Within DFT-r2SCAN, ordered In0.8Ga0.2N (P21) is found to have a volume of 14.6 Å³ per atom.

Within PBE0, Be2F17H4Li2Lu3NNa (R3) is found to have a volume of 11.6 Å³ per atom.

Within r²SCAN+rVV10, BeGeN2 (R3m) is found to have a volume of 9.3 Å³ per atom.

Within DFT-r2SCAN, Al2Ni4PtTi (I4/mmm) is found to have a volume of 12.2 Å³ per atom.

Sc6Ni3Bi4 (P-4m2) was studied in r²SCAN+rVV10, where its volume equals 20.9 Å³ per atom.

Hf9HgPb2 (P4/mmm) was studied in DFT-r2SCAN, where its volume equals 21.7 Å³ per atom.

Co23B6 (Fm-3m) was studied in DFT-r2SCAN, where its volume equals 9.6 Å³ per atom. Measurements on Co23B6 (Fm-3m) find a volume of 9.87 Å³/atom (diffraction).

Within r²SCAN+rVV10, BrLa2O2 (I4/mmm) is found to have a volume of 21.6 Å³ per atom.

Within DFT-r2SCAN, B5BeZr3 (Cmcm) is found to have a volume of 10.7 Å³ per atom.

AlN5Na2OSi3 (P31) was studied in DFT-r2SCAN, where its volume equals 10.7 Å³ per atom.

O12Te3W (R-3c) was studied in r²SCAN+rVV10, where its volume equals 11.6 Å³ per atom.

C2Ta2Zr (R-3m) was studied in DFT-r2SCAN, where its volume equals 13.5 Å³ per atom.